{"compound": "HfO6Pb2Ti", "space_group": "Fm-3m", "method": "r2SCAN+rVV10", "volume [Å³ per atom]": 12.9}
{"compound": "F6FeIn", "space_group": "R-3m", "method": "optPBE-vdW", "remark": "not the ground state", "volume [Å³ per atom]": 11.6}
{"compound": "Cu3Ni5Sn4Zr4", "space_group": "P-43m", "method": "r2SCAN+rVV10", "volume [Å³ per atom]": 15.6}
{"compound": "Cu4LiZr", "space_group": "F-43m", "method": "DFT (PBEsol)", "volume [Å³ per atom]": 13.6}
{"compound": "Bi4Se3", "space_group": "R-3m", "method": "GFN1-xTB (tight binding)", "volume [Å³ per atom]": 27.7}
{"compound": "CClLaN2", "space_group": "P2_1/m", "expt.": "volume = 15.92 Å³/atom (diffraction)", "method": "revTPSS", "volume [Å³ per atom]": 15.9}
{"compound": "HgPb3Te4", "space_group": "P4/mmm", "system": "at 6 GPa", "method": "r2SCAN meta-GGA", "volume [Å³ per atom]": 29.9}
{"compound": "C6H8N2O2", "space_group": "P2_1/c", "system": "at 6 GPa", "expt.": "C6H8N2O2 (P21/c) at ambient pressure: volume = 9.31 Å³/atom (293 K, diffraction)", "method": "PET-OMat-S+D3(BJ) (machine-learned potential)", "volume [Å³ per atom]": 6.9}
{"compound": "AgCNTe", "space_group": "Pnnm", "method": "DFT (PBEsol)", "volume [Å³ per atom]": 25.1}
{"compound": "GaInN4SnZn", "space_group": "Aem2", "system": "Cm order with 100% unlike pairs", "method": "DFT (PBEsol)", "volume [Å³ per atom]": 13.4}
{"compound": "As4B2Ga3Sb", "space_group": "Cm", "method": "r2SCAN meta-GGA", "volume [Å³ per atom]": 19.8}
{"compound": "V5S4Se6", "space_group": "P3m1", "method": "rev-vdW-DF2", "volume [Å³ per atom]": 18.4}